Simulation summary

| Formula | Space group | Functional | Volume [Å³/atom] | experiment |
|---|---|---|---|---|
| Sb₂IBrF₄ | Pm | r²SCAN+rVV10 | 23.8 | - |
| RhOsSrP₂ | P3₂21 | r²SCAN | 18.4 | - |
| MnCl₃ (manganese trichloride) | R3 | r²SCAN+rVV10 | 22.8 | - |
| MoNbSe₄ | Pm | rev-vdW-DF2 | 20.9 | - |
| SrBi2Sb2O9 | I4/mmm | r²SCAN | 13.3 | - |
| ScLuN₂ | P4/mmm | HSE | 12.4 | - |
| Cr₂ScNaO₈ | C2/m | r²SCAN | 14.1 | - |
| SiH₂I₂ | Fmm2 | r²SCAN+rVV10 | 26.2 | - |
| Lu₂CaH₄O₂ | Imm2 | r²SCAN | 11.8 | - |
| Ta₂LaNaO₇ | I4̄m2 | r²SCAN | 14.7 | - |
| rhombohedral barium bismuthate | - | r²SCAN | 16.6 | volume 16.58 Å³/atom (diffraction) |
| MoGeSi | P4/nmm | r²SCAN | 15.0 | - |